DFT results

| formula | space group | case | method | remark | volume [Å³/atom] | expt. |
|---|---|---|---|---|---|---|
| lunar caustic | R-3c | - | PBEsol | - | 12.7 | AgNO3 (Pbca): volume 12.97 Å³/atom (diffraction) |
| Al2ZrSi | I4/mmm | - | LDA | - | 16.1 | - |
| WTiGeSi3 | C2 | - | r²SCAN | - | 14.1 | - |
| Cd2Hg2SeS3 | C2 | - | HISS | - | 26.0 | - |
| ZnNiIrTa | I-4m2 | - | LDA | - | 13.5 | - |
| Zn3Mg2S4Se | Imm2 | - | r²SCAN | - | 21.4 | - |
| Pd3Au | R-3m | - | PET-OMat-S (machine-learned potential) | - | 15.9 | - |
| Sn3Si6C | Imm2 | +3% biaxial strain in the (001) plane | HSE06 | - | 22.4 | - |
| Cu2YbSi2 | I4/mmm | - | r²SCAN | - | 15.5 | - |
| AgGeBi | P3m1 | - | HSE06 | doubtful: the cell's symmetry or starting geometry may have kept it from a lower structure | 23.5 | - |
| B1 cadmium(II) selenide | - | -1% biaxial strain in the (001) plane | PBEsol | - | 22.0 | unstrained CdSe (P63mc): volume 28.05 Å³/atom (diffraction) |
| famatinite-type Ga3InN4 | - | - | r²SCAN | - | 12.3 | - |
| CuPSe | Pmn21 | - | LDA | - | 16.8 | - |
| AuAgIn4 | P4/mmm | - | WC | - | 23.9 | - |
| AuSrF5 | P-1 | - | SevenNet-0 (machine-learned potential) | - | 19.1 | - |
| Sn2CuTi6 | P-62m | - | HSEsol | - | 17.0 | - |
| PtSrSi3 | I4mm | at 5 GPa | MACE-MPA-0 (machine-learned potential) | - | 18.1 | - |
| AlIn3N3Sb | Cm | - | HSE12s+SOC | - | 17.4 | - |
| defect chalcopyrite CdAl2Te4 | I-4 | - | PET-OMat-S (machine-learned potential) | - | 33.8 | - |
| ZnRu3V2 | P4/mmm | - | PET-OMAD-S (machine-learned potential) | - | 13.1 | - |
| cubic zirconium(III) nitride | - | -1.2% uniaxial strain along [001] | PET-OMat-S (machine-learned potential) | - | 12.0 | unstrained ZrN (Fm-3m): volume 11.99 Å³/atom (diffraction) |
| HfSe2Br2 | C2/m | - | vdW-DF-C09 | - | 25.5 | - |
| GaAl2Zn3Ir6 | Immm | - | PBEsol | - | 13.4 | - |
| CuGePTe | R3m | - | HSE06 | - | 23.1 | - |
| SnPt2Sc | P4/mmm | - | PBEsol | - | 17.5 | SnPt2Sc (Fm-3m): volume 17.28 Å³/atom (diffraction) |
| Ti5WN3 | P3m1 | - | r2SCAN+SOC | - | 12.3 | - |
| BiScSe | P4/nmm | - | LDA | - | 23.9 | - |
| Sn2AuSb | R-3m | - | LAK | - | 28.3 | - |
| lithium niobite | P6_3/mmc | +1% biaxial strain in the (10-10) plane | HSE06 | - | 9.6 | unstrained LiNbO2 (P63/mmc): volume 9.66 Å³/atom (diffraction) |
| discandium carbide | P-3m1 | +1% biaxial strain in the (0001) plane | r²SCAN | - | 18.4 | - |
| germanium(II) selenide | R-3m | - | LDA | - | 22.0 | GeSe (Pnma): volume 22.57 Å³/atom (diffraction) |
| PtRh2YB | P4/mmm | - | PET-OMat-S (machine-learned potential) | - | 15.2 | - |